Simulation summary

compound	symmetry	system	observed	theory	remark	result
Au6Pd	P4/mmm	-	-	SevenNet-l3i5 (machine-learned potential)	-	Hill-averaged shear modulus GH 24.43 GPa; Young's modulus (Voigt–Reuss–Hill average) 68.83 GPa; elastic constant C11 142.6 GPa; elastic constant C12 122.3 GPa; elastic constant C13 114.1 GPa; elastic constant C33 145.2 GPa
Mg4HgS2Se3	R3m, no. 160	+3.6% shear strain between [11-20] and [0001]	-	HSE06 hybrid DFT	-	calculated band gap 1.69 eV
Sr2AlO3H	I4mm	at 12 GPa	-	HSE06 hybrid DFT	-	calculated direct band gap 6.070 eV
HgZn3S4	Cm, no. 8	at 1.5 GPa	-	HSE06 hybrid DFT	-	calculated band gap 2.31 eV
SrMgGe	Pnma, no. 62	-	-	r2SCAN meta-GGA	-	elastic Debye temperature θD 326.9 K
Heusler TiCo2Ga	-	-	volume = 12.50 Å³/atom (diffraction)	SevenNet-l3i5 (machine-learned potential)	-	cell volume per atom 12.4 Å3/atom
BGa4P4Sb	R3m, no. 160	-	-	r2SCAN meta-GGA	-	cell volume per atom 20.1 Å3/atom
ScCuIn	F-43m, no. 216	-	-	GGA-PBEsol	-	resistivity ρ at 300 K 47.7 μΩ cm
Cs2TeCl2Br4	I4/mmm	on the lattice of Rb2TeCl2Br4	-	GGA-PBEsol	-	average nearest-neighbor distance 2.876 Å; average nearest-neighbor distance at the 12-coordinate Cs site 3.737 Å
B3PAsSb	Cm, no. 8	-	-	GGA-PBEsol	-	ΔHf 0.03 eV per atom
Sr3Al	P4/mmm, no. 123	-	-	r2SCAN meta-GGA	-	cell volume per atom 43.2 Å3/atom
zinc-blende GaN	F-43m	-	highest zone-centre phonon = 552 cm⁻¹	GGA-PBEsol	without LO-TO splitting	highest Γ-point phonon frequency 534 1/cm
Rb3K2I5	Immm, no. 71	-	-	GGA-PBEsol	-	ΔHf -1.58 eV per atom
PtSe	R3m, no. 160	-	-	GGA-PBEsol	without LO-TO splitting	highest Γ-point phonon frequency 240 1/cm
ThSi2-type YSi2	I4_1/amd, no. 141	+3% uniaxial strain along [100]	-	HSE06 hybrid DFT	-	density of states within about 0.2 eV of the Fermi energy 0.309 states/eV per atom; E_strained − E_unstrained 2.868 meV per atom; stress along the uniaxial loading direction (positive for tension) 1.762 GPa
RbTaO3	R-3	-	-	DD-RSH-CAM	-	calculated direct band gap 7.938 eV